Fe2CoAu (P4/mmm) | SevenNet-l3i5 (machine-learned potential) (remark: doubtful: it relaxed to a cell whose proportions differ from the given one's by over 8%) | volume 13.5 Å³/atom
Al2PAs (P3m1) | GFN1-xTB (tight binding) | volume 21.5 Å³/atom
ordered Ge0.2Si0.8 (R-3m), under biaxial strain of -1% in the (0001) plane | PET-OMat-S (machine-learned potential) | volume 20.7 Å³/atom
MoV3Se8 (C2/m) | LDA | volume 18.4 Å³/atom
Cu2CdSnO4 (P-3m1) | GGA-PBEsol | volume 14.5 Å³/atom
CaTiMoO6 (P312), +1% uniaxial strain along [0001] | GGA-PBEsol | volume 12.5 Å³/atom
ordered ZnS0.5Se0.5 (P3m1), -1% uniaxial strain parallel to [0001] | Stillinger-Weber (force field) | volume 21.2 Å³/atom
Sr2TiSnO6 (P4/mmm), at 8 GPa | CHGNet 0.3.0+D3(BJ) (machine-learned potential) | volume 12.3 Å³/atom
WAs (I41md) | GGA-PBEsol | volume 16.0 Å³/atom
Gd2NClI2 (P-4m2) | GGA-PBEsol | volume 25.8 Å³/atom
cadmium indium selenide (Aem2) | GGA-PBEsol | volume 28.1 Å³/atom
face-centered cubic elemental tantalum | EAM (force field) | volume 17.7 Å³/atom [lab value: Ta (P-421m): volume 18.41 Å³/atom (diffraction)]
Ti4C3N (Pm-3m) | PET-MAD-S 1.6 (machine-learned potential) | volume 10.1 Å³/atom
zinc-blende gallium mononitride (F-43m) | LDA | volume 11.2 Å³/atom [lab value: GaN (P63mc): volume 11.52 Å³/atom (diffraction)]
ordered In0.25Sc0.5Ga0.25N (I-4m2) | PET-OMat-S (machine-learned potential) | volume 11.6 Å³/atom
MgZn2O3 (Cmc21) | GGA-PBEsol | volume 11.9 Å³/atom
ordered In0.6Al0.4N (Imm2) | MACE-MPA-0 (machine-learned potential) | volume 13.5 Å³/atom
ordered Mg0.25Zn0.75O (Cc) | PET-OMat-S+D3(BJ) (machine-learned potential) | volume 12.1 Å³/atom
ordered W0.5Mo0.5S2 (P-3m1) | PBE+D3(BJ) | volume 17.3 Å³/atom
L10 NiFe (P4/mmm), +1.5% biaxial strain in the (001) plane | GGA-PBEsol | volume 11.0 Å³/atom [lab value: unstrained NiFe (P4/mmm): volume 11.49 Å³/atom (diffraction)]
silicon(IV) oxide (P213) | BKS (force field) | volume 14.1 Å³/atom [lab value: volume 15.29 Å³/atom (diffraction)]
silicon(IV) bromide (P-43m) | rev-vdW-DF2 | volume 35.3 Å³/atom [lab value: SiBr4 (P21/c): volume 33.91 Å³/atom (147 K, diffraction)]
cubic perovskite calcium metastannate | PET-MAD-S 1.6 (machine-learned potential) | volume 13.0 Å³/atom [lab value: volume 10.97 Å³/atom (diffraction)]
AgSrLaTeO6 (F-43m) | SevenNet-0 (machine-learned potential) | volume 14.5 Å³/atom